With LDA, we obtain for the (10-10) surface of L11 NiCu in R-3m (4.9 Å film) an average distance from each atom to its closest neighbor of 2.378 Å, a z_max − z_min of the slab's atomic positions of 4.148 Å and a minimum atomic pair distance r_min of 2.325 Å.
With PET-OMat-S (machine-learned potential), we obtain for a (110)-oriented chalcopyrite copper gallium diselenide surface in I-42d, #122 (3.9 Å thick layer) a surface energy per unit area of 0.27 J/m^2.
With HSE06@PBE, we obtain for a two-dimensional crystal of germanium arsenide (GeAs) an ionization potential (IP) of 5.57 eV.
With PBEsol, we obtain for TiNbC2 in R-3m, #166 a D(E) averaged from about 0.2 eV below to about 0.2 eV above E_F of 0.324 states/eV per atom and an average electron speed at the Fermi level of 6.049 10⁵ m/s.
With r²SCAN, we obtain for a sheet of VS2 a D(E) averaged from about 0.4 eV below to about 0.4 eV above E_F of 0.394 states/eV per atom, a near-E_F spin polarization of 3.32 % and a maximum site-projected spin moment of 0.697 Bohr magnetons.
Calculations on lithium hexafluorohafnate (Li2HfF6) in P-31m, #162 with SevenNet-l3i5 (machine-learned potential) yield a heat of formation of -3.52 eV/atom.
Calculations on a two-dimensional crystal of δ-gallium selenide (1 monolayer) with PBE+D3(BJ) yield an ionization potential (IP) of 5.86 eV. Experiment gives GaSe (P-6m2) an ionisation energy of 5.4 eV (ultraviolet photoemission in ultrahigh vacuum).
Calculations on a (111)-oriented fluorite-type PtSn2 surface (11.3 Å thick layer) with LDA yield a D(E) averaged from about 0.2 eV below to about 0.2 eV above E_F of 0.410 states/eV per atom.
With rev-vdW-DF2, we obtain for α-mercurous molybdate in C2/c, #15 a calculated bandgap of 1.57 eV.
Calculations on WMnCo2P2 in Pmn21, #31 with PBEsol yield a cell parameter a of 3.542 Å, a b lattice parameter of 5.792 Å, a unit-cell edge length c of 6.660 Å, a volumetric mass density of 10.18 g/cm^3, an average distance from each atom to its closest neighbor of 2.259 Å and a minimum atomic pair distance r_min of 2.176 Å.
Calculations on neutral antisite thallium on the palladium sublattice (12-fold site) in Pd5TlAs in P4/mmm, #123 (28-site supercell) with r²SCAN yield a D(E) averaged from about 0.4 eV below to about 0.4 eV above E_F of 0.289 states/eV per atom.
With LDA, we obtain for Nb substituting for Ta in TaSiAs in P4/nmm (1 in 8) a D(E) averaged from about 0.4 eV below to about 0.4 eV above E_F of 0.248 states/eV per atom.
Calculations on a (11-20)-oriented In2CS surface in R3m, #160 (7.6 Å thick layer) with PBE yield an E_vac − E_CBM of 4.30 eV.
With PBE, we obtain for the (11-20) surface of Sc2CSe in P3m1 (7.6 Å film) a surface energy per unit area of 0.60 J/m^2.
With PBE, we obtain for Hf5CP2N2 in Cm, #8 a D(E) averaged from about 0.4 eV below to about 0.4 eV above E_F of 0.325 states/eV per atom and an energy relative to the composition-weighted average of Hf5CN4 and Hf5CP4 in their I4/m forms of 194.5 meV per atom.
With SCAN, we obtain for substitutional zirconium on the titanium site in TiSiC2 in P63mc, #186 (sublattice concentration 1/8) a calculated largest eigenvalue gap in the neighborhood of the Fermi level of 1.337 eV and a calculated electronic gap between occupied and empty levels of 1.337 eV.
Calculations on iron(II) iodide (FeI2) in P-3m1, #164 with optB88-vdW yield a D(E) averaged from about 0.4 eV below to about 0.4 eV above E_F of 0.973 states/eV per atom and a maximum site-projected spin moment of 3.442 Bohr magnetons. In experiments on it, the ordered moment is 3.7 μB (for Fe).
Calculations on a (11-20)-oriented surface of zinc tin nitride (ZnSnN2) in P-6m2, #187 (3.6 Å thick layer) with PBEsol yield a surface energy per unit area of 1.07 J/m^2.
With r²SCAN, we obtain for a (010)-oriented GaAlS3 surface in Cc, #9 (12.8 Å thick layer) an E_vac − E_CBM of 4.15 eV.
With PBE, we obtain for a (010)-oriented TaNb2CN2 surface in Imm2, #44 (6.6 Å thick layer) a surface energy per unit area of 1.50 J/m^2.
Calculations on WSiC2 in P3m1, #156 with PBEsol yield a cell parameter a of 3.089 Å, a unit-cell edge length c of 5.590 Å, a volumetric mass density of 8.481 g/cm^3, an average distance from each atom to its closest neighbor of 1.930 Å and a minimum atomic pair distance r_min of 1.876 Å.
Calculations on TaWMo in Fmm2, #42 with PBE yield a heat of formation of -0.08 eV/atom.
Calculations on a slab cut parallel to the (100) plane of RuNi (approx. thickness: 8 Å, orientation: {111} (parent cubic basis), substitution: Co for outermost Ni) with LDA yield an electron work function of 5.41 eV.
With r²SCAN, we obtain for a (100)-oriented IrCoGeSi surface in P21, #4 (9.2 Å thick layer) an average distance from each atom to its closest neighbor of 2.306 Å, a z_max − z_min of the slab's atomic positions of 8.382 Å and a minimum atomic pair distance r_min of 2.233 Å.